{"compound": "EuSr3O4", "space_group": "C2/m", "method": "r²SCAN", "volume [Å³ per atom]": 17}
{"compound": "SnAlCuSe4", "space_group": "I-4", "method": "r2SCAN+rVV10", "volume [Å³ per atom]": 25}
{"compound": "Cu2GeSe3", "space_group": "P3", "experiment": "Cu2GeSe3 (Cc): volume = 21.48 Å³/atom (293 K, diffraction)", "method": "r²SCAN", "volume [Å³ per atom]": 22}
{"compound": "MnB2O4", "space_group": "C2/c", "method": "r2SCAN+U", "volume [Å³ per atom]": 8}
{"compound": "KAg4VO4", "space_group": "F-43m", "method": "r2SCAN+rVV10", "volume [Å³ per atom]": 16}
{"compound": "ordered Mg0.75Cd0.25S", "space_group": "Pm-3m", "method": "HSEsol", "volume [Å³ per atom]": 18}
{"compound": "CrSrF6", "space_group": "R-3", "experiment": "CrSrF6 (R-3m): volume = 12.52 Å³/atom (diffraction)", "method": "r²SCAN", "volume [Å³ per atom]": 12}
{"compound": "Ni2BiNaO6", "space_group": "P312", "method": "r2SCAN+rVV10", "volume [Å³ per atom]": 13}
{"compound": "Sn2AuCs2", "space_group": "I-4", "method": "r²SCAN", "volume [Å³ per atom]": 45}
{"compound": "AuCuRb2Se4", "space_group": "P42/mnm", "method": "r²SCAN", "volume [Å³ per atom]": 29}
{"compound": "IrLi6KO6", "space_group": "R-3m", "method": "r²SCAN", "volume [Å³ per atom]": 10}
{"compound": "CuSe2Cl", "space_group": "P21/c", "method": "r2SCAN+rVV10", "volume [Å³ per atom]": 23}
{"compound": "FeRb2I2Br2", "space_group": "P2", "method": "r2SCAN+U", "volume [Å³ per atom]": 50}
{"compound": "ReNaOCl4", "space_group": "P1", "method": "r2SCAN+rVV10", "volume [Å³ per atom]": 23}
{"compound": "Bi2Pb3Ca8Na2", "space_group": "I4/mmm", "method": "GGA-PBE", "volume [Å³ per atom]": 37}
{"compound": "AuLa", "space_group": "Pm-3m", "method": "GGA-PBE", "volume [Å³ per atom]": 27}
{"compound": "alpha-ZrNI", "method": "vdW-DF3-opt2", "volume [Å³ per atom]": 24}
{"compound": "Fe6HfGe6", "space_group": "P6/mmm", "experiment": "volume = 13.48 Å³/atom (diffraction)", "method": "r²SCAN", "volume [Å³ per atom]": 14}
{"compound": "CuRaSi2O6", "space_group": "P4/mmm", "method": "r²SCAN", "volume [Å³ per atom]": 15}
{"compound": "RbCu3O2", "space_group": "P-3m1", "method": "r²SCAN", "volume [Å³ per atom]": 19}
{"compound": "Sn12Rh4La", "space_group": "Im-3", "method": "LDA", "volume [Å³ per atom]": 23}
{"compound": "Co6P", "space_group": "P4/mmm", "method": "r²SCAN", "volume [Å³ per atom]": 11}
{"compound": "MnO", "space_group": "P63/mmc", "experiment": "MnO (Fm-3m): volume = 10.98 Å³/atom (diffraction)", "method": "r2SCAN+U", "volume [Å³ per atom]": 11}
{"compound": "Pd2Si", "space_group": "I4/mmm", "system": "no spin", "experiment": "Pd2Si (P-62m): volume = 13.94 Å³/atom (diffraction)", "method": "r²SCAN", "volume [Å³ per atom]": 15}